First-principles data

SiSn (Cm), (010) surface, 8.4 Å film, hydrogen-capped
functional: r2SCAN
E_vac − E_VBM: 4.70 eV

InAlO3 (R32)
functional: PBE0@PBE
calculated largest gap near EF: 4.896 eV
calculated occupied-unoccupied gap: 4.896 eV

In2GaSb3 (P3m1), neutral Ga vacancy, 24-atom cell
functional: PBE
mean radial displacement of the defect's first coordination shell (positive outward): -0.308 Å
largest displacement of a host atom: 0.813 Å

HfSiC2 (P3m1, no. 156)
functional: r2SCAN
lattice parameter along the a axis: 3.305 Å
c: 11.07 Å

Ti4Al2CN (P-3m1, no. 164), (10-10) surface plane, 5.2 Å thick
functional: PBE
workfunction: 4.06 eV

GaAl3N4 (P3m1), neutral Ga-on-Al antisite (site 1 of 3), 32-atom cell
functional: PBE
calculated largest gap near EF: 3.383 eV
calculated occupied-unoccupied gap: 3.383 eV
expt.: Al0.75Ga0.25N (alloy, wurtzite, P63mc): band gap 5.25 eV (film, 300 K, deep-UV photoluminescence)

InAlP2 (Cm), (010) surface, 6.0 Å film
functional: HSE06@PBE
calculated energy gap: 1.91 eV
expt.: Al0.5In0.5P (alloy, F-43m): smallest direct gap 2.61 eV (film, 6e+17 carriers per cm³, p-type cladding layer in laser structure, photoreflectance)

pyrite-type PtSb2 (Pa-3), (001) surface, 6.5 Å film
functional: MACE-MPA-0 (machine-learned potential)
surface energy γ: 0.60 J/m²